[HSE06 hybrid DFT] In3SeS (No. 10): lowest optical-branch frequency at the BZ center (negative for an imaginary mode) = 25.85 cm⁻¹
[DFT (PBEsol)] Hf2AuB2 (Cmmm): lowest optical-branch frequency at the BZ center (negative for an imaginary mode) = 90.99 cm⁻¹
[DFT (PBEsol)] Y2Ir2Li (No. 71): ρ(300 K) = 17 micro-ohm cm
[DFT-LDA] TaNi2 (No. 191): enthalpy of formation = -0.2 eV atom⁻¹
[r2SCAN+D3(BJ)-ATM+SOC] Ba4PI5 (No. 12): computed E_gap = 2.0 eV
[PET-OMAD-S (machine-learned potential)] Cu2CdSnS2Se2 (No. 5), +1.5% equibiaxial strain in (001), other strain components zero: E_strain = 4.438 meV per atom, average of the two in-plane principal stresses (tension taken as positive) = 2.036 GPa
[DFT (PBEsol)] Pb4CdSnTe6 (P-3m1): enthalpy of formation = -0.3 eV atom⁻¹
[r2SCAN meta-GGA] chalcopyrite-type BeSiP2: theoretical density = 2.466 g/cc, mean nearest-neighbour distance = 2.194 Å, lattice parameter a = 5.115 Å, unit cell dimension c = 10.20 Å, average bond length from Be to its 4 closest atoms = 2.176 Å
[EV93] BaYBS4 (C2/m): electron band mass = 0.75 mₑ
[vdW-DF-cx] Hf2N2S (No. 164): volume = 14 Å³ per atom
[HSE06 hybrid DFT] Al (P6/mmm): volume = 17 Å³ per atom; vs observed: Al (Fm-3m): volume 16.60 Å³/atom (diffraction)
[HSE06 hybrid DFT] HfTaNbMo3 (No. 35), at the lattice parameters of TiTaNbMo3: density of states within about 0.2 eV of the Fermi energy = 0.690 states/eV per atom